Computed values

| Crystal | Space group | Case | measured | Functional | Result |
|---|---|---|---|---|---|
| w-boron nitride | - | +2.25% [11-20]/[1-100] shear strain | BN (hexagonal (layered), P63/mmc): smallest direct gap 6.42 eV (film, 300 K, photocurrent excitation spectroscopy) | TPSS | calculated min. direct gap 8.503 eV |
| PbHg3ZnTe5 | R3m | on the lattice of CdHg3ZnTe5 | - | hybrid DFT (HSE06) | calculated min. direct gap 0.869 eV |
| ordered Ga₀.₈₇₅Al₀.₁₂₅S | P3m1 | under uniaxial strain of -0.5% in the [11-20] direction | - | DD-RSH-CAM | calculated min. direct gap 3.322 eV |
| SnGe3S4 | Pm | on the lattice of SnGe3Se4 | Ge0.75Sn0.25S (Pnma): smallest direct gap 1.43 eV (nanostructure, diffuse reflectance) | mTASK | calculated min. direct gap 2.415 eV |
| rocksalt strontium monoxide | - | under uniaxial strain of -1.6% in the [111] direction | unstrained SrO (NaCl structure, Fm-3m): smallest direct gap 5.79 eV (2 K, at X) | hybrid DFT (HSE06) | calculated min. direct gap 4.864 eV |
| Mg2Cd2STe3 | Cm | -3.6% biaxial strain in the (001) plane, other dimensions held | - | hybrid DFT (HSE06) | calculated min. direct gap 2.161 eV |
| LiBa₄B₃N₆ | Im-3m | - | - | SOGGA11-X | calculated min. direct gap 5.594 eV |
| YCuSSe | Cmm2 | - | - | DD-r²SCANH | calculated min. direct gap 2.102 eV |
| ZrTiSnS6 | P3m1 | +1% uniaxial strain along [11-20] | - | TPSSh | calculated min. direct gap 1.137 eV |
| ordered Sn₀.₅Ge₁.₅SiN₄ | R-3m | - | - | DD-r²SCANH | calculated min. direct gap 3.018 eV |
| corundum-type gallium sesquioxide | - | (10-10) biaxial strain, ε_∥ = -3.6%, ε_⊥ = 0 | unstrained Ga2O3 (corundum, R-3c): smallest direct gap 5.32 eV | HISS | calculated min. direct gap 6.909 eV |
| Ag₂Ga₂GeO₆ | C2/m | - | - | hybrid DFT (HSE06) | calculated min. direct gap 2.517 eV |
| Al5As4Sb | I-4m2 | +1% uniaxial strain along [001] | - | hybrid DFT (HSE06) | calculated min. direct gap 1.851 eV |
| MgBiSbF₁₂ | P1 | biaxially strained by -1.5% in the (001) plane | - | HSE06+D3(BJ) | calculated min. direct gap 5.230 eV; elastic strain energy 1.133 meV atom⁻¹; average in-plane stress (σ_xx + σ_yy)/2 (tensile > 0) -0.890 GPa |
| CaIn2O4 | Cmcm | +1% biaxial strain in the (100) plane | unstrained CaIn2O4 (orthorhombic, Pnma): band gap 3.88 eV (powder, diffuse reflectance) | hybrid DFT (HSE06) | calculated min. direct gap 3.276 eV; elastic strain energy 2.581 meV atom⁻¹; average in-plane stress (σ_xx + σ_yy)/2 (tensile > 0) 3.241 GPa |
| ordered Ga₀.₅Al₀.₅BP₂ | Amm2 | - | - | hybrid DFT (HSE06) | calculated min. direct gap 1.507 eV |
| ordered Mg₀.₂₅Hg₀.₂₅Zn₀.₅Te | I-4 | - | - | hybrid DFT (HSE06) | calculated min. direct gap 1.699 eV |
| Cd2Be2SSe3 | P3m1 | - | - | B3LYP | calculated min. direct gap 2.475 eV |
| Lu₂CN₂O₂ | P6₃/mmc | in the Y₂CN₂O₂ lattice | - | DD-RSH-CAM | calculated min. direct gap 6.140 eV |
| Zn3S2Se | I-4m2 | -1.5% biaxial strain in the (100) plane, other dimensions held | - | hybrid DFT (HSE06) | calculated min. direct gap 3.043 eV |
| Ca₂CN₂F₂ | P-3m1 | - | - | B1WC | calculated min. direct gap 5.399 eV |
| SnS₂ (stannic sulfide) | R-3m | biaxially strained by -1.6% in the (0001) plane | unstrained SnS2 (CdI2 type, P-3m1): smallest direct gap 2.88 eV (single crystal, forbidden direct transitions, optical absorption) | HSE06+D3(BJ) | calculated min. direct gap 2.556 eV; elastic strain energy 6.278 meV atom⁻¹; average in-plane stress (σ_xx + σ_yy)/2 (tensile > 0) -2.962 GPa |
| ordered Sn₀.₂Ge₀.₈Se₀.₈Te₀.₂ | R3m | biaxially strained by -0.75% in the (0001) plane | - | hybrid DFT (HSE06) | calculated min. direct gap 0.669 eV; elastic strain energy 0.760 meV atom⁻¹; average in-plane stress (σ_xx + σ_yy)/2 (tensile > 0) -0.645 GPa |
| PbSnSeTe | Amm2 | biaxially strained by +1% in the (010) plane | - | mTASK | calculated min. direct gap 1.014 eV |
| double perovskite Sr2AlTaO6 | Fm-3m | - | - | HSEsol | calculated min. direct gap 5.112 eV |
| cubic dicalcium stannide | Fm-3m | under uniaxial strain of -2% in the [001] direction | unstrained Ca2Sn (Pnma): band gap 0.9 eV (298 K) | DD-RSH-CAM | calculated min. direct gap 1.065 eV |
| Ca₃Cd₂Cu₂As₄ | P-3m1 | - | - | DFT (r2SCAN) | calculated min. direct gap 0.624 eV |
| KTaP₂ | I-42d | - | - | HISS | calculated min. direct gap 1.419 eV |
| WCl6 | R-3 | at 8 GPa | - | revM11 | calculated min. direct gap 6.944 eV |
| wurtzite beryllium monoxide | P6₃mc | +1.8% [11-20]/[0001] shear strain | unstrained BeO (P63mc): band gap 10.5 eV (300 K, average over anisotropy) | DD-RSH-CAM | calculated min. direct gap 11.66 eV |
| SeF4 | P21 | at 0.5 GPa | - | SCAN0 | calculated min. direct gap 6.771 eV |
| Sn₂Cd₂ZnTe₅ | R3m | - | - | hybrid DFT (HSE06) | calculated min. direct gap 1.491 eV |